Computed values

formula; space group; theory; remark; result; expt.
K3PtO4; I4/mmm; r²SCAN; -; "maximum atomic magnetic moment μ_max 0.85 Bohr magnetons; μ_0M_s 0.00 T; energy change from FM to the most stable non-FM ordering -6 meV per magnetic atom"; -
Co2MnRe; Cmcm, No. 63; r²SCAN; -; "maximum atomic magnetic moment μ_max 3.52 Bohr magnetons; μ_0M_s 1.66 T; modulus of the electron spin polarization P(EF) 30 %; energy change from FM to the most stable non-FM ordering 41 meV per magnetic atom"; -
bcc iron; Im-3m, No. 229; r²SCAN; -; "maximum atomic magnetic moment μ_max 2.81 Bohr magnetons; μ_0M_s 2.62 T; modulus of the electron spin polarization P(EF) 66 %; energy change from FM to the most stable non-FM ordering 365 meV per magnetic atom"; ordered moment = 2.18 μB (for Fe, spin moment, 3d plus 4s, neutron diffraction), saturation magnetisation = 2.16 T (99.9% Fe)
La7Al4Ge6; Cmmm; r²SCAN; -; "maximum atomic magnetic moment μ_max 0.19 Bohr magnetons; μ_0M_s 0.00 T; modulus of the electron spin polarization P(EF) 0.00 %; energy change from FM to the most stable non-FM ordering -9 meV per magnetic atom"; -
Fe4Mn3LaO12; Im-3, No. 204; r²SCAN+U; -; "maximum atomic magnetic moment μ_max 3.95 Bohr magnetons; μ_0M_s 0.00 T; energy change from FM to the most stable non-FM ordering -130 meV per magnetic atom"; -
WLuO4; P2/c, No. 13; r²SCAN+U; -; "maximum atomic magnetic moment μ_max 0.40 Bohr magnetons; μ_0M_s 0.00 T; energy change from FM to the most stable non-FM ordering -2 meV per magnetic atom"; -
Ta8Ir8Ca15NaO48; P1, No. 1; r²SCAN; the magnetic order is undecided; "maximum atomic magnetic moment μ_max 0.07 Bohr magnetons; μ_0M_s 0.01 T; modulus of the electron spin polarization P(EF) 53 %; energy change from FM to the most stable non-FM ordering 1 meV per magnetic atom"; -
AuNiFe7B8; Pmmn, No. 59; r²SCAN; the magnetic order is undecided; "maximum atomic magnetic moment μ_max 2.10 Bohr magnetons; μ_0M_s 0.72 T; modulus of the electron spin polarization P(EF) 24 %; energy change from FM to the most stable non-FM ordering 0.0 meV per magnetic atom"; -
MnFeCoSb; P21/m; r²SCAN; -; "maximum atomic magnetic moment μ_max 3.58 Bohr magnetons; μ_0M_s 1.64 T; modulus of the electron spin polarization P(EF) 45 %; energy change from FM to the most stable non-FM ordering 12 meV per magnetic atom"; -
AlCoTe; C2/m, No. 12; r²SCAN+rVV10; -; "maximum atomic magnetic moment μ_max 1.81 Bohr magnetons; μ_0M_s 0.00 T; energy change from FM to the most stable non-FM ordering -9 meV per magnetic atom"; -
Ga4In3Cu4Ag4GdSe16; P-4, No. 81; r²SCAN+rVV10; the magnetic order is undecided; "maximum atomic magnetic moment μ_max 6.99 Bohr magnetons; μ_0M_s 0.10 T; energy change from FM to the most stable non-FM ordering -2 meV per magnetic atom"; -
BaMn4FeGeAs2; P4/mmm; r²SCAN; the magnetic order is undecided; "maximum atomic magnetic moment μ_max 3.66 Bohr magnetons; μ_0M_s 0.19 T; modulus of the electron spin polarization P(EF) 11 %; energy change from FM to the most stable non-FM ordering -52 meV per magnetic atom"; -
Re2VNi2SbO14; P3, No. 143; r²SCAN+U+rVV10; the magnetic order is undecided; "maximum atomic magnetic moment μ_max 1.71 Bohr magnetons; μ_0M_s 0.00 T; energy change from FM to the most stable non-FM ordering 0.0 meV per magnetic atom"; -
Co8TeO32S7; Pm, No. 6; r²SCAN+U; -; "maximum atomic magnetic moment μ_max 2.63 Bohr magnetons; μ_0M_s 0.00 T; energy change from FM to the most stable non-FM ordering -6 meV per magnetic atom"; -
FeSb8(BF4)7F36; Cm; r²SCAN+rVV10; the magnetic order is undecided; "maximum atomic magnetic moment μ_max 3.72 Bohr magnetons; μ_0M_s 0.06 T; energy change from FM to the most stable non-FM ordering 0.0 meV per magnetic atom"; -
W6TaMnSe16; Amm2, No. 38; r²SCAN+rVV10; -; "maximum atomic magnetic moment μ_max 2.22 Bohr magnetons; μ_0M_s 0.00 T; energy change from FM to the most stable non-FM ordering -56 meV per magnetic atom"; -
CoScSi; P-62m, No. 189; r²SCAN; the magnetic order is undecided; "maximum atomic magnetic moment μ_max 1.36 Bohr magnetons; μ_0M_s 0.09 T; modulus of the electron spin polarization P(EF) 26 %; energy change from FM to the most stable non-FM ordering -20 meV per magnetic atom"; -
CoCu11Sr3RbO16; Cm, No. 8; HSE06; the magnetic order is undecided; "maximum atomic magnetic moment μ_max 1.69 Bohr magnetons; μ_0M_s 0.03 T"; -
VLaNaO4; P4/nmm, No. 129; r²SCAN; -; "maximum atomic magnetic moment μ_max 0.66 Bohr magnetons; μ_0M_s 0.00 T; energy change from FM to the most stable non-FM ordering -68 meV per magnetic atom"; -
La2BC; P42/m, No. 84; r²SCAN; the magnetic order is undecided; "maximum atomic magnetic moment μ_max 0.01 Bohr magnetons; μ_0M_s 0.02 T; modulus of the electron spin polarization P(EF) 15 %"; -
PtNb2Se6; P-3m1, No. 164; r²SCAN; the magnetic order is undecided; "maximum atomic magnetic moment μ_max 0.58 Bohr magnetons; μ_0M_s 0.10 T; modulus of the electron spin polarization P(EF) 63 %; energy change from FM to the most stable non-FM ordering 0.0 meV per magnetic atom"; -
Mo2Y2O7; I41/a, No. 88; r²SCAN+U+rVV10; -; "maximum atomic magnetic moment μ_max 1.14 Bohr magnetons; μ_0M_s 0.34 T; energy change from FM to the most stable non-FM ordering 9 meV per magnetic atom"; -
Mo6FeY17O36; P1, No. 1; r²SCAN+U; the magnetic order is undecided; "maximum atomic magnetic moment μ_max 3.94 Bohr magnetons; μ_0M_s 0.01 T; energy change from FM to the most stable non-FM ordering -26 meV per magnetic atom"; -
TaMnAl; Cmcm; r²SCAN; -; "maximum atomic magnetic moment μ_max 2.91 Bohr magnetons; μ_0M_s 0.00 T; modulus of the electron spin polarization P(EF) 0.00 %; energy change from FM to the most stable non-FM ordering -145 meV per magnetic atom"; -
CaCu3O4; Pm-3n; r²SCAN+U+rVV10; -; "maximum atomic magnetic moment μ_max 0.59 Bohr magnetons; μ_0M_s 0.00 T; energy change from FM to the most stable non-FM ordering -75 meV per magnetic atom"; -
Mo4KO8; I4/m, No. 87; r²SCAN+U+rVV10; -; "maximum atomic magnetic moment μ_max 1.32 Bohr magnetons; μ_0M_s 0.62 T; modulus of the electron spin polarization P(EF) 100 %; energy change from FM to the most stable non-FM ordering 9 meV per magnetic atom"; -
NiTa2O6 (nickel tantalate); P42/mnm, No. 136; HSE06; -; "maximum atomic magnetic moment μ_max 1.73 Bohr magnetons; μ_0M_s 0.00 T; energy change from FM to the most stable non-FM ordering -3 meV per magnetic atom"; ordered moment = 1.6 μB (for Ni, 1.5 K, neutron powder diffraction)
Fe2C (diiron carbide); Pnnm, No. 58; r²SCAN; the magnetic order is undecided; "maximum atomic magnetic moment μ_max 1.94 Bohr magnetons; μ_0M_s 1.58 T; modulus of the electron spin polarization P(EF) 67 %; energy change from FM to the most stable non-FM ordering 3 meV per magnetic atom"; Fe2C (ε): saturation moment per atom = 1.15 μB
PaFe4P12; Im-3; r²SCAN; -; "maximum atomic magnetic moment μ_max 0.77 Bohr magnetons; μ_0M_s 0.05 T; energy change from FM to the most stable non-FM ordering 5 meV per magnetic atom"; -
L10 titanium aluminide; -; r²SCAN; the magnetic order is undecided; "maximum atomic magnetic moment μ_max 0.36 Bohr magnetons; μ_0M_s 0.00 T; modulus of the electron spin polarization P(EF) 0.00 %; energy change from FM to the most stable non-FM ordering -1 meV per magnetic atom"; -
GdBa2O3I; P4/nmm, No. 129; r²SCAN+rVV10; -; "maximum atomic magnetic moment μ_max 6.79 Bohr magnetons; μ_0M_s 0.00 T; energy change from FM to the most stable non-FM ordering -1 meV per magnetic atom"; -
TiZr30CrO15N33; P1, No. 1; r²SCAN; the magnetic order is undecided; maximum atomic magnetic moment μ_max 0.89 Bohr magnetons; -